First-principles data

Crystal & Space group & Case & observed & Functional & Remark & Result \\
\hline
Pt$_3$SSe$_3$Te$_2$ & Cm, monoclinic & neutral platinum vacancy defect (next to 5 Se and 1 Te), 27-atom simulation cell, with respect to the elemental phases & - & PET-MAD-S 1.6 (machine-learned potential) & doubtful: it includes the strain energy of another functional's geometry & formation energy 2.29 eV \\
CrCu$_3$Pt$_4$ & C2/m, monoclinic & copper-site nickel (next to 4 Cr and 8 Pt), substitution level 1/12 & - & DFT (r2SCAN) & doubtful: the average over energy may be far from the value at the Fermi level itself, and can even change the other way & spin polarisation near the Fermi level 16.20 % \\
α-N$_4$Si$_3$ & - & - & formation enthalpy = -828.7 kJ/mol (powder, 298.15 K, fluorine combustion calorimetry) & rVV10 & doubtful: it includes the strain energy of another functional's geometry & formation energy -1.13 eV/atom \\
Ca$_3$N$_6$W$_2$ (101) surface & I4/mmm, tetragonal & 7.6 Å thick film & - & hybrid DFT (HSE06) & - & calculated smallest direct gap 1.753 eV \\